Relaxed structures from a DFT study of interstitial Mn in SrBi2Ta2O9 (Cmc21)

They can include metastable forms and reference structures, such as a clean host or a free molecule. Learned potentials proposed many of the starting structures, and made any amorphous part.

A periodic cell (Bi36MnO162Sr18Ta36, charge +6, atomic moments summing to 1 μB), relaxed in r2SCAN:
253
Lattice="12.5713 8.3291 0 12.5713 -8.3291 0 0 0 -16.6749" pbc="T T T"
Bi 17.605 -1.331 -16.28
Bi 7.547 -1.249 -16.288
Bi 5.03 1.498 -16.31
Bi 20.119 1.502 -16.273
Bi 7.55 4.236 -16.281
Bi 17.561 4.316 -16.257
O 10.434 -2.692 -15.519
O 14.669 -2.719 -15.527
O 2.088 0.062 -15.508
O 22.993 0.067 -15.524
O 10.468 2.838 -15.509
O 14.709 2.842 -15.52
O 10.821 -5.503 -15.404
O 14.27 -5.512 -15.402
O 10.873 0.042 -15.392
O 14.313 0.044 -15.395
O 10.835 5.585 -15.376
O 14.259 5.592 -15.395
O 18.854 0.07 -15.151
O 6.298 -2.716 -15.091
O 18.861 -2.733 -15.111
O 6.25 0.042 -15.093
O 6.294 2.814 -15.1
O 18.826 2.83 -15.121
O 12.546 -7.184 -14.08
O 12.578 -1.626 -14.068
O 16.544 -1.079 -14.137
O 8.611 -1.009 -14.086
O 21.161 1.732 -14.141
O 3.952 1.751 -14.091
O 12.576 3.895 -14.073
O 8.611 4.498 -14.07
O 16.521 4.532 -14.124
Sr 12.567 -4.171 -13.974
Ta 10.463 -1.378 -13.993
Ta 14.682 -1.41 -14.012
Ta 2.102 1.383 -14.008
Sr 12.569 1.368 -13.974
Ta 23.027 1.379 -14
Ta 10.467 4.146 -13.991
Ta 14.661 4.161 -14
Sr 12.573 6.936 -13.971
Bi 5.021 -1.559 -13.57
Bi 17.63 1.171 -13.574
Bi 7.544 -4.356 -13.547
Bi 17.579 -4.398 -13.543
Bi 20.174 -1.62 -13.542
Bi 7.552 1.176 -13.538
O 10.441 -2.863 -12.735
O 14.691 -2.869 -12.73
O 2.119 -0.09 -12.729
O 23.009 -0.097 -12.738
O 10.441 2.677 -12.717
O 14.7 2.684 -12.724
O 10.823 -5.619 -12.625
O 14.272 -5.623 -12.623
O 10.86 -0.062 -12.61
O 14.33 -0.063 -12.613
O 10.877 5.479 -12.62
O 14.284 5.481 -12.614
O 6.295 -2.872 -12.351
O 18.876 -0.151 -12.394
O 18.854 2.647 -12.375
O 18.885 -2.928 -12.349
O 6.251 -0.102 -12.33
O 6.304 2.669 -12.316
O 8.606 -4.568 -11.289
O 16.527 -4.551 -11.316
O 12.558 -3.959 -11.33
O 3.946 -1.817 -11.286
O 21.188 -1.809 -11.348
O 8.599 0.959 -11.321
O 12.548 1.613 -11.29
O 12.577 7.165 -11.308
Sr 12.561 -6.965 -11.219
Ta 10.466 -4.192 -11.231
Ta 14.666 -4.213 -11.24
Sr 12.568 -1.422 -11.227
Ta 10.442 1.36 -11.228
Ta 14.644 1.359 -11.228
Sr 12.565 4.138 -11.213
Ta 10.466 6.898 -11.231
Ta 14.657 6.913 -11.229
O 16.525 1.03 -11.116
Bi 17.635 -1.4 -10.894
Bi 17.543 4.379 -10.863
Bi 7.536 -1.253 -10.805
Bi 5.016 1.507 -10.794
Bi 20.155 1.533 -10.845
Bi 7.554 4.243 -10.833
O 23.052 0.043 -9.95
O 10.887 -5.523 -9.855
O 10.506 -2.713 -9.942
O 14.599 -2.746 -9.941
O 2.128 0.05 -9.94
O 10.386 2.827 -9.926
O 14.618 2.826 -9.927
O 14.273 -5.528 -9.847
O 10.864 0.029 -9.841
O 14.222 0.038 -9.83
O 10.862 5.575 -9.846
O 14.229 5.584 -9.838
O 18.837 0.035 -9.692
O 18.781 2.791 -9.652
O 6.303 -2.763 -9.574
O 18.853 -2.783 -9.608
O 6.234 0.011 -9.561
O 6.325 2.779 -9.563
O 16.503 -1.056 -8.755
Bi 17.314 1.176 -8.72
O 8.587 -1.053 -8.571
O 3.96 1.771 -8.556
O 21.182 1.764 -8.61
O 16.505 4.518 -8.601
O 12.596 -7.179 -8.491
Sr 12.583 -4.159 -8.469
Ta 10.432 -1.363 -8.473
Ta 14.653 -1.411 -8.478
Ta 2.095 1.379 -8.46
Sr 12.538 1.376 -8.485
Ta 23.024 1.397 -8.475
O 12.508 3.895 -8.483
Ta 14.671 4.19 -8.457
O 8.612 4.664 -8.474
O 12.587 -1.576 -8.415
Ta 10.492 4.157 -8.44
Sr 12.549 6.956 -8.446
Bi 17.584 -4.463 -8.054
Bi 7.401 -4.404 -8.075
Bi 5.025 -1.576 -8.057
Bi 20.148 -1.764 -8.02
Bi 7.486 1.153 -8.016
O 10.44 -2.85 -7.193
O 14.699 -2.85 -7.158
O 2.141 -0.077 -7.155
O 23.013 -0.058 -7.16
O 14.693 2.718 -7.16
O 10.844 -5.611 -7.084
O 14.322 -5.591 -7.054
O 10.79 -0.035 -7.054
O 10.376 2.703 -7.144
O 10.883 5.517 -7.062
O 14.251 5.501 -7.063
O 14.478 -0.024 -7.034
O 18.582 2.371 -7.019
O 18.189 0.005 -6.856
O 6.224 -2.952 -6.831
O 18.796 -2.878 -6.759
O 6.227 -0.134 -6.769
O 6.284 2.645 -6.785
O 8.62 -4.58 -5.794
O 21.168 -1.809 -5.837
O 12.551 1.611 -5.81
Sr 12.575 -6.943 -5.684
O 16.58 -4.425 -5.691
Ta 14.721 -4.205 -5.672
Ta 10.547 -4.119 -5.715
O 12.54 -3.959 -5.73
O 3.926 -1.838 -5.719
Sr 12.577 -1.403 -5.675
O 8.514 1.007 -5.668
Ta 10.329 1.349 -5.666
Mn 18.115 1.292 -5.66
Ta 14.426 1.426 -5.683
Ta 10.43 6.902 -5.682
Ta 14.605 6.936 -5.663
O 12.573 7.188 -5.715
Sr 12.521 4.192 -5.638
O 16.536 1.513 -5.356
Bi 17.442 -1.744 -5.238
Bi 7.534 -1.278 -5.153
Bi 5.081 1.483 -5.207
Bi 7.576 4.239 -5.153
Bi 17.428 4.546 -5.219
Bi 21.019 1.696 -5.141
O 18.931 2.452 -4.589
O 18.639 0.042 -4.514
O 10.753 -5.566 -4.354
O 10.463 -2.698 -4.417
O 14.643 -2.704 -4.416
O 2.125 0.074 -4.383
O 22.931 0.082 -4.416
O 10.46 2.835 -4.399
O 14.512 2.881 -4.392
O 14.301 -5.517 -4.273
O 10.873 0.063 -4.295
O 14.296 0.07 -4.291
O 10.834 5.61 -4.275
O 14.245 5.604 -4.269
O 18.811 -2.799 -3.995
O 6.257 -2.721 -4.003
O 6.252 0.032 -3.976
O 6.342 2.776 -3.971
O 12.532 -7.198 -3.017
O 12.563 -1.611 -2.989
O 8.61 -1.056 -3.042
O 16.531 -1.103 -3.022
O 21.219 1.789 -3.025
O 8.596 4.522 -3.007
O 16.5 4.506 -3.035
Sr 12.582 -4.146 -2.889
Ta 10.474 -1.376 -2.894
Ta 14.661 -1.391 -2.889
Ta 2.153 1.389 -2.883
O 3.984 1.705 -2.906
O 12.523 3.942 -2.926
Ta 10.478 4.151 -2.875
Ta 14.649 4.172 -2.879
Sr 12.568 6.91 -2.851
Ta 10.594 -6.967 -2.815
Sr 12.54 1.391 -2.829
Bi 17.612 -4.402 -2.379
Bi 5.036 -1.554 -2.372
Bi 7.539 1.189 -2.415
Bi 20.205 -1.678 -2.3
Bi 17.519 1.125 -2.258
Bi 7.593 -4.308 -2.227
O 10.466 -2.866 -1.648
O 14.64 -2.877 -1.628
O 2.049 -0.081 -1.606
O 23.018 -0.109 -1.621
O 10.436 2.674 -1.608
O 14.668 2.69 -1.631
O 10.888 -5.616 -1.497
O 14.235 -5.62 -1.509
O 10.837 -0.061 -1.494
O 14.285 -0.07 -1.512
O 10.829 5.479 -1.492
O 14.263 5.495 -1.488
O 18.881 -0.161 -1.251
O 18.809 2.662 -1.26
O 6.32 -2.855 -1.169
O 18.867 -2.945 -1.192
O 6.27 -0.107 -1.195
O 6.32 2.643 -1.183
O 8.616 -4.504 -0.304
O 21.181 -1.78 -0.273
O 16.524 1.014 -0.308
O 16.524 -4.553 -0.22
O 12.534 -3.929 -0.177
O 3.949 -1.759 -0.189
O 8.591 1.004 -0.154
O 12.597 1.602 -0.188
O 12.529 7.155 -0.172
Ta 10.525 -4.156 -0.091
Ta 14.683 -4.201 -0.121
Sr 12.577 -1.394 -0.081
Ta 10.425 1.353 -0.094
Ta 14.623 1.373 -0.103
Sr 12.555 4.139 -0.077
Ta 10.494 6.899 -0.076
Ta 14.673 6.907 -0.103
Sr 12.595 -6.972 -0.041

A periodic cell (Bi16MnO72Sr8Ta16, charge +7), relaxed in HSE06 with forces of up to 0.12 eV/Å left:
113
Lattice="0 0 -11.1166 0 11.1055 -5.5583 12.5713 -2.7764 0" pbc="T T T"
O 10.514 8.363 -15.469
O 1.7 8.313 -15.43
O 6.172 8.606 -15.086
O 3.959 7.34 -14.155
O 12.561 3.884 -14.141
Ta 10.646 4.122 -14.03
O 8.598 4.393 -13.996
Sr 12.556 6.941 -14.023
Ta 2.127 6.956 -13.989
Bi 7.434 7.081 -13.722
Bi 4.922 9.664 -13.501
Bi 4.917 4.013 -13.418
O 10.473 2.695 -12.713
O 2.075 5.499 -12.709
O 10.583 8.27 -12.718
O 1.656 2.705 -12.637
O 10.923 5.433 -12.64
O 6.392 5.462 -12.55
O 1.66 8.264 -12.646
O 6.209 8.29 -12.388
O 6.301 2.686 -12.297
Bi 8.072 4.394 -11.866
O 8.703 6.517 -11.742
O 8.646 0.982 -11.363
O 3.926 3.775 -11.439
O 0 4.363 -11.267
Ta 10.503 6.943 -11.255
O 3.911 9.185 -11.308
Sr 0.007 1.349 -11.2
Ta 10.497 1.356 -11.204
Ta 2.079 4.126 -11.213
Sr 0.035 6.885 -11.229
O 12.542 7.09 -11.199
Ta 2.024 9.669 -11.187
Bi 4.987 1.371 -11.071
Bi 4.956 7.339 -10.791
Bi 7.586 -1.014 -10.626
O 2.091 -0.012 -9.913
O 10.859 -0.007 -9.854
O 1.777 2.765 -9.86
O 10.434 2.797 -9.927
O 10.65 5.52 -9.853
O 2.107 5.564 -9.901
O 10.346 8.325 -9.944
O 7.301 5.853 -9.773
O 1.686 8.292 -9.844
O 6.273 0.359 -9.637
O 6.29 8.477 -9.61
O 6.228 3.557 -9.37
Mn 7.119 4.714 -8.721
O 3.984 7.354 -8.566
O 8.601 -1.021 -8.523
O 0.029 1.176 -8.51
O 12.54 3.91 -8.529
Ta 10.68 4.125 -8.456
Ta 10.459 -1.37 -8.443
Ta 2.01 1.318 -8.443
O 3.934 1.651 -8.433
Sr 0.039 4.095 -8.449
Ta 2.188 6.925 -8.44
Sr 12.562 6.926 -8.418
O 8.502 4.105 -8.185
Bi 4.953 9.545 -7.951
Bi 8.025 7.745 -7.866
Bi 7.517 1.263 -7.805
Bi 4.455 3.551 -7.706
O 6.244 5.285 -7.519
O 10.545 2.655 -7.173
O 10.481 8.212 -7.203
O 2.041 -0.122 -7.12
O 10.874 -0.067 -7.066
O 1.762 2.732 -7.09
O 2.116 5.463 -7.141
O 10.795 5.461 -7.079
O 1.692 8.24 -7.091
O 6.282 -0.145 -6.773
O 6.317 8.373 -6.791
O 6.123 2.605 -6.736
O 8.598 6.813 -5.866
O 8.59 1.042 -5.833
O 3.923 9.372 -5.829
Sr 12.568 -1.422 -5.681
Ta 10.451 1.371 -5.702
O 12.568 1.559 -5.688
O 3.879 3.693 -5.681
Sr 0.01 6.923 -5.666
Ta 10.466 6.93 -5.651
O 12.548 7.107 -5.733
Ta 2.04 9.667 -5.678
Ta 1.973 4.149 -5.6
Bi 7.534 -1.202 -5.257
Bi 4.948 7.287 -5.138
Bi 5.039 1.513 -5.015
Bi 7.581 4.28 -4.893
O 10.437 2.793 -4.397
O 2.126 -0.002 -4.35
O 10.752 -0.008 -4.303
O 1.681 2.752 -4.272
O 10.747 5.539 -4.312
O 2.095 5.573 -4.342
O 6.325 5.787 -4.175
O 6.378 0.083 -3.988
O 6.319 2.864 -3.907
O 12.522 -1.675 -3.003
Ta 10.587 -1.354 -2.899
Ta 2.106 1.384 -2.861
O 3.954 1.727 -2.852
Sr 0.015 4.136 -2.845
O 8.579 -1.263 -2.742
Bi 7.575 1.151 -2.398
O 2.03 -0.078 -1.585
O 10.887 -0.064 -1.522
O 6.168 0.004 -1.223

A periodic cell (Bi16MnO72Sr8Ta16, charge +6, net moment 1 μB), relaxed in HSE06 with forces of up to 0.17 eV/Å left:
113
Lattice="0 0 -11.1166 0 11.1055 -5.5583 12.5713 -2.7764 0" pbc="T T T"
O 10.459 8.435 -15.506
O 1.694 8.398 -15.422
O 6.341 8.357 -15.061
O 8.63 4.533 -14.199
O 3.932 7.346 -14.164
O 0.004 6.752 -14.064
Ta 10.485 4.205 -14.005
Ta 2.084 6.996 -13.994
Sr 0.015 9.75 -14.003
Bi 7.445 6.674 -13.527
Bi 5.071 9.476 -13.532
O 10.456 2.747 -12.7
O 2.126 5.548 -12.695
O 10.481 8.309 -12.74
O 1.902 2.815 -12.614
O 6.081 5.095 -12.572
O 10.81 5.541 -12.648
O 1.717 8.338 -12.623
O 5.575 2.806 -12.382
O 6.229 8.105 -12.338
O 8.605 0.987 -11.335
O 0.015 4.444 -11.321
O 8.629 6.595 -11.343
Ta 10.547 7.057 -11.255
O 12.523 7.155 -11.268
Sr 0.045 1.4 -11.209
Ta 10.399 1.392 -11.224
Mn 5.554 4.092 -11.18
Ta 1.87 4.246 -11.218
Sr 12.533 4.25 -11.22
O 3.952 9.33 -11.233
Ta 2.097 9.722 -11.212
O 4.006 4.355 -10.913
Bi 4.863 1.068 -10.688
Bi 8.504 4.559 -10.663
Bi 4.908 7.329 -10.711
Bi 7.608 -1.28 -10.641
O 6.368 5.281 -10.178
O 6.065 2.873 -10.071
O 2.088 0.079 -9.947
O 10.916 0.093 -9.863
O 1.761 2.861 -9.871
O 10.423 2.864 -9.946
O 10.704 5.55 -9.939
O 1.97 5.676 -9.911
O 10.471 8.443 -9.926
O 1.682 8.4 -9.844
O 6.255 -0.011 -9.525
O 6.278 8.417 -9.544
O 8.665 -0.97 -8.577
O 3.965 1.647 -8.597
O 8.664 4.587 -8.57
Ta 10.536 -1.308 -8.463
O 0.016 1.19 -8.54
O 12.527 3.995 -8.515
O 3.939 7.345 -8.534
Ta 2.102 1.409 -8.436
Sr 0.027 4.196 -8.399
Ta 2.107 6.998 -8.435
Sr 0.01 9.777 -8.43
Ta 10.593 4.178 -8.343
Bi 5.043 9.508 -7.902
Bi 7.669 1.104 -7.837
Bi 4.965 3.934 -7.725
Bi 7.631 6.791 -7.719
O 10.464 2.717 -7.152
O 2.075 5.548 -7.152
O 10.44 8.296 -7.182
O 2.067 -0.034 -7.125
O 10.899 -0.014 -7.074
O 1.759 2.77 -7.089
O 10.876 5.551 -7.063
O 1.689 8.339 -7.073
O 6.278 2.564 -6.832
O 6.293 5.419 -6.816
O 6.389 -0.233 -6.745
O 6.316 8.248 -6.714
O 8.653 0.996 -5.818
O 3.957 3.86 -5.783
O 0.018 4.417 -5.763
O 8.633 6.604 -5.818
Sr 0.048 1.42 -5.661
Ta 2.045 4.196 -5.663
O 12.548 7.226 -5.749
O 3.966 9.43 -5.722
Ta 2.094 9.721 -5.668
Ta 10.504 1.375 -5.635
Sr 0.025 6.963 -5.61
Ta 10.538 6.983 -5.636
Bi 5.095 1.328 -5.253
Bi 7.602 4.287 -5.153
Bi 7.599 -1.316 -5.129
Bi 4.994 7.15 -5.148
O 2.011 0.068 -4.37
O 10.505 2.836 -4.38
O 2.098 5.622 -4.359
O 10.903 0.052 -4.297
O 1.696 2.859 -4.293
O 10.863 5.622 -4.307
O 6.237 2.849 -4.125
O 6.241 5.591 -4.064
O 6.358 0.054 -4.013
O 3.937 1.731 -3.198
Bi 4.785 3.951 -3.048
O 8.659 -0.844 -2.929
O 0.008 1.236 -2.886
Ta 2.105 1.416 -2.899
Sr 12.569 1.447 -2.909
Ta 10.537 -1.329 -2.843
Bi 7.601 1.027 -2.4
O 2.123 -0.01 -1.594
O 10.903 0.014 -1.492
O 6.272 -0.086 -1.178

A periodic cell (Bi16MnO72Sr8Ta16, charge +5, net moment 2 μB), relaxed in HSE06 with forces of up to 0.16 eV/Å left:
113
Lattice="0 0 -11.1166 0 11.1055 -5.5583 12.5713 -2.7764 0" pbc="T T T"
O 10.453 8.442 -15.517
O 1.688 8.406 -15.424
O 6.357 8.347 -15.054
O 8.637 4.517 -14.211
O 3.929 7.353 -14.164
O 0.005 6.765 -14.069
Ta 10.485 4.212 -14.005
Ta 2.083 6.995 -14
Sr 0.015 9.756 -13.996
Bi 7.469 6.671 -13.557
Bi 5.067 9.444 -13.492
O 10.484 2.747 -12.711
O 2.111 5.554 -12.706
O 10.476 8.308 -12.743
O 1.91 2.813 -12.631
O 10.794 5.544 -12.64
O 1.719 8.342 -12.627
O 6.239 5.009 -12.532
O 5.492 2.677 -12.42
O 6.224 8.042 -12.343
O 8.616 1.005 -11.352
O 0.043 4.434 -11.314
O 8.625 6.635 -11.297
O 12.515 7.158 -11.279
O 3.964 9.395 -11.263
Sr 0.045 1.422 -11.204
Ta 10.409 1.41 -11.224
Mn 5.622 4.053 -11.2
Ta 1.932 4.246 -11.212
Sr 12.538 4.243 -11.221
Ta 10.554 7.057 -11.243
Ta 2.125 9.721 -11.221
O 4.004 4.31 -11.009
Bi 4.888 1.069 -10.737
Bi 4.98 7.201 -10.662
Bi 7.611 -1.282 -10.625
Bi 8.381 4.64 -10.601
O 6.152 2.862 -10.088
O 6.293 5.384 -10.031
O 2.094 0.087 -9.942
O 10.905 0.102 -9.864
O 1.771 2.859 -9.87
O 10.437 2.878 -9.946
O 10.728 5.582 -9.908
O 1.981 5.682 -9.909
O 10.474 8.467 -9.931
O 1.696 8.401 -9.849
O 6.28 0.002 -9.528
O 6.286 8.414 -9.528
O 8.665 -0.979 -8.583
O 0.002 1.191 -8.552
Ta 10.544 -1.313 -8.461
O 3.962 1.689 -8.545
O 12.535 3.999 -8.513
O 8.668 4.617 -8.52
O 3.951 7.332 -8.504
Ta 2.118 1.418 -8.436
Sr 0.025 4.201 -8.416
Ta 10.597 4.186 -8.354
Ta 2.108 7.002 -8.436
Sr 0.01 9.777 -8.439
Bi 7.674 1.091 -7.853
Bi 5.018 9.477 -7.904
Bi 4.968 3.933 -7.769
Bi 7.607 6.787 -7.715
O 10.46 2.723 -7.161
O 2.066 5.553 -7.156
O 10.432 8.301 -7.192
O 2.052 -0.026 -7.13
O 10.894 -0.013 -7.076
O 1.72 2.774 -7.094
O 10.894 5.551 -7.056
O 1.689 8.347 -7.077
O 6.286 2.567 -6.859
O 6.277 5.421 -6.786
O 6.402 -0.245 -6.746
O 6.3 8.245 -6.706
O 8.659 0.994 -5.815
O 3.934 3.837 -5.827
O 0.008 4.432 -5.774
O 8.638 6.603 -5.816
O 12.552 7.244 -5.755
Sr 0.039 1.418 -5.67
Ta 2.043 4.193 -5.673
O 3.956 9.428 -5.732
Ta 2.092 9.729 -5.666
Ta 10.509 1.385 -5.639
Sr 0.025 6.967 -5.614
Ta 10.536 6.986 -5.644
Bi 5.085 1.318 -5.301
Bi 7.575 4.283 -5.151
Bi 7.609 -1.3 -5.101
Bi 5.007 7.121 -5.129
O 1.978 0.063 -4.374
O 10.511 2.847 -4.387
O 2.098 5.63 -4.369
O 10.909 0.064 -4.292
O 1.667 2.869 -4.301
O 10.869 5.636 -4.302
O 6.216 2.834 -4.141
O 6.344 0.064 -4.014
O 6.261 5.608 -4.041
O 3.898 1.722 -3.282
Bi 4.742 3.819 -2.977
O 8.651 -0.82 -2.931
O 0.008 1.236 -2.884
Ta 2.065 1.411 -2.909
Sr 0.002 4.233 -2.891
Ta 10.518 -1.312 -2.844
Bi 7.543 1.075 -2.38
O 2.129 -0.004 -1.598
O 10.908 0.014 -1.491
O 6.248 -0.088 -1.167

A periodic cell (Bi16MnO72Sr8Ta16, charge +4, net moment 3 μB), relaxed in HSE06 with forces of up to 0.15 eV/Å left:
113
Lattice="0 0 -11.1166 0 11.1055 -5.5583 12.5713 -2.7764 0" pbc="T T T"
O 10.417 8.466 -15.54
O 1.692 8.391 -15.42
O 6.321 8.379 -15.069
O 3.929 7.34 -14.161
O 8.621 4.511 -14.094
O 0.011 6.754 -14.097
Ta 10.47 4.199 -14.011
Ta 2.083 6.982 -13.992
Sr 0.017 9.732 -13.992
Bi 7.443 6.615 -13.482
Bi 5.089 9.503 -13.486
O 10.507 2.705 -12.758
O 10.423 8.257 -12.757
O 2.074 5.541 -12.699
O 1.808 2.784 -12.622
O 10.849 5.494 -12.611
O 1.72 8.327 -12.618
O 6.002 5.34 -12.513
O 5.89 2.767 -12.402
O 6.276 8.163 -12.292
O 8.643 1.041 -11.356
O 8.667 6.431 -11.298
O 12.509 7.18 -11.278
O 3.955 9.43 -11.263
Sr 0.045 1.41 -11.197
Ta 10.464 1.367 -11.249
O 3.974 4.044 -11.187
Ta 2.026 4.216 -11.196
O 0.052 4.436 -11.246
Sr 0.01 6.974 -11.225
Ta 10.559 7.012 -11.236
Ta 2.121 9.721 -11.21
Mn 5.733 4.131 -11.114
Bi 4.928 1.216 -10.669
Bi 4.987 7.224 -10.708
Bi 7.578 -1.273 -10.639
Bi 8.521 4.393 -10.633
O 10.35 2.995 -10.069
O 10.416 8.462 -9.964
O 2.08 0.059 -9.932
O 6.168 5.421 -9.917
O 10.818 5.614 -9.855
O 2.082 5.655 -9.904
O 10.878 0.136 -9.821
O 1.755 2.826 -9.848
O 6.054 2.866 -9.835
O 1.693 8.383 -9.847
O 6.263 0.016 -9.516
O 6.286 8.423 -9.528
O 8.652 -0.954 -8.563
O 12.548 3.92 -8.556
O 8.697 4.577 -8.583
O 12.542 -1.611 -8.549
O 3.945 1.63 -8.508
O 3.953 7.361 -8.48
Ta 10.513 -1.337 -8.432
Ta 2.095 1.396 -8.43
Sr 0.052 4.161 -8.405
Ta 2.135 6.99 -8.43
Sr 0.025 9.784 -8.427
Ta 10.644 4.191 -8.345
Bi 7.662 1.128 -7.852
Bi 4.989 3.909 -7.857
Bi 5.041 9.503 -7.899
Bi 7.583 6.781 -7.784
O 10.48 2.672 -7.226
O 10.454 8.268 -7.212
O 2.017 -0.045 -7.126
O 1.712 2.751 -7.081
O 2.082 5.534 -7.147
O 1.652 8.319 -7.075
O 10.896 -0.055 -7.047
O 10.913 5.508 -7.032
O 6.299 2.609 -6.817
O 6.307 5.383 -6.834
O 6.377 -0.179 -6.745
O 6.316 8.235 -6.722
O 8.643 6.594 -5.879
O 8.667 1.018 -5.837
O 3.935 3.797 -5.801
O 0.004 4.42 -5.757
O 3.934 9.37 -5.758
Ta 2.086 4.177 -5.663
O 12.533 7.222 -5.729
Ta 2.088 9.717 -5.667
Sr 0.041 1.416 -5.64
Ta 10.522 1.386 -5.641
Sr 0.038 6.949 -5.585
Ta 10.516 6.993 -5.637
Bi 5.063 1.391 -5.244
Bi 7.533 4.28 -5.211
Bi 7.574 -1.262 -5.104
Bi 4.991 7.144 -5.113
O 2.003 0.058 -4.363
O 10.486 2.884 -4.431
O 2.11 5.614 -4.363
O 10.886 0.081 -4.275
O 1.687 2.848 -4.291
O 10.828 5.65 -4.279
O 6.233 2.854 -4.113
O 6.254 5.585 -4.068
O 6.327 0.09 -3.998
O 3.92 1.713 -3.152
O 12.558 -1.566 -2.933
Ta 10.499 -1.343 -2.868
O 8.657 -0.853 -2.917
Ta 2.082 1.418 -2.892
Sr 0.026 4.216 -2.87
Bi 4.844 3.909 -2.849
Bi 7.528 1.134 -2.343
O 2.085 -0.027 -1.591
O 10.918 -0.019 -1.475
O 6.27 -0.084 -1.149

A periodic cell (Bi16MnO72Sr8Ta16, charge +3, net moment 4 μB), relaxed in HSE06 with forces of up to 0.11 eV/Å left:
113
Lattice="0 0 -11.1166 0 11.1055 -5.5583 12.5713 -2.7764 0" pbc="T T T"
O 10.421 8.448 -15.536
O 1.685 8.381 -15.423
O 6.307 8.376 -15.073
O 3.924 7.314 -14.16
O 12.562 3.985 -14.082
O 8.616 4.519 -14.132
Ta 10.464 4.201 -14.021
Ta 2.082 6.977 -13.993
Sr 0.019 9.734 -14.01
Bi 7.448 6.67 -13.493
Bi 5.083 9.521 -13.478
O 10.46 8.266 -12.78
O 10.459 2.735 -12.735
O 2.037 5.549 -12.69
O 1.746 2.779 -12.634
O 10.81 5.514 -12.634
O 1.72 8.336 -12.624
O 6.066 5.411 -12.456
O 6.039 2.752 -12.409
O 6.287 8.198 -12.294
O 8.653 1.008 -11.385
O 12.551 1.657 -11.268
O 3.924 3.963 -11.257
O 8.638 6.574 -11.321
Ta 10.542 7.071 -11.284
O 3.956 9.499 -11.298
Sr 0.043 1.404 -11.213
Ta 10.503 1.379 -11.249
Ta 2.088 4.191 -11.21
Sr 0.018 6.963 -11.237
O 12.493 7.145 -11.234
Ta 2.132 9.725 -11.217
Mn 5.945 4.135 -11.071
Bi 7.558 -1.268 -10.664
Bi 8.709 4.495 -10.668
Bi 5.033 7.144 -10.701
Bi 4.926 1.275 -10.611
O 10.37 2.898 -9.989
O 10.672 5.514 -9.957
O 10.438 8.445 -9.958
O 2.067 0.048 -9.934
O 1.718 2.819 -9.852
O 2.051 5.635 -9.897
O 1.717 8.38 -9.854
O 10.873 0.098 -9.835
O 6.163 5.485 -9.784
O 6.114 2.836 -9.742
O 6.255 0.009 -9.52
O 6.287 8.421 -9.529
O 12.544 -1.61 -8.558
O 8.644 -0.972 -8.561
O 12.523 3.965 -8.581
O 8.684 4.542 -8.562
Ta 10.501 -1.307 -8.466
O 3.927 1.598 -8.541
O 3.952 7.316 -8.474
Ta 2.066 1.397 -8.442
Sr 0.055 4.177 -8.427
Ta 2.135 6.984 -8.441
Sr 0.023 9.775 -8.438
Ta 10.617 4.155 -8.314
Bi 7.639 1.164 -7.862
Bi 5.048 3.949 -7.907
Bi 5.053 9.513 -7.901
Bi 7.576 6.761 -7.818
O 10.492 2.673 -7.187
O 10.467 8.258 -7.212
O 10.891 -0.06 -7.054
O 1.967 -0.034 -7.123
O 1.718 2.758 -7.087
O 2.028 5.544 -7.141
O 10.915 5.517 -7.053
O 1.649 8.317 -7.085
O 6.349 -0.143 -6.75
O 6.298 2.619 -6.811
O 6.306 5.389 -6.829
O 6.316 8.221 -6.734
O 8.645 6.596 -5.877
O 8.665 1.035 -5.849
O 12.553 1.624 -5.75
O 3.931 3.849 -5.786
O 3.925 9.364 -5.766
Ta 2.1 4.176 -5.668
O 12.535 7.217 -5.734
Ta 2.086 9.71 -5.676
Sr 0.054 1.418 -5.642
Ta 10.521 1.365 -5.623
Sr 0.043 6.933 -5.589
Ta 10.509 6.986 -5.643
Bi 5.072 1.404 -5.238
Bi 7.531 4.284 -5.178
Bi 7.547 -1.26 -5.097
Bi 4.998 7.124 -5.115
O 2.014 0.062 -4.365
O 10.484 2.862 -4.408
O 2.073 5.614 -4.356
O 10.878 0.056 -4.272
O 1.687 2.843 -4.298
O 10.839 5.634 -4.297
O 6.228 2.864 -4.105
O 6.251 5.596 -4.055
O 6.299 0.087 -3.999
O 3.917 1.744 -3.098
O 12.563 -1.589 -2.948
Ta 10.485 -1.349 -2.857
O 8.646 -0.916 -2.929
Ta 2.071 1.417 -2.892
Sr 0.028 4.215 -2.865
Bi 4.879 3.884 -2.751
Bi 7.537 1.174 -2.283
O 2.082 -0.028 -1.592
O 10.913 -0.031 -1.493
O 6.274 -0.106 -1.159
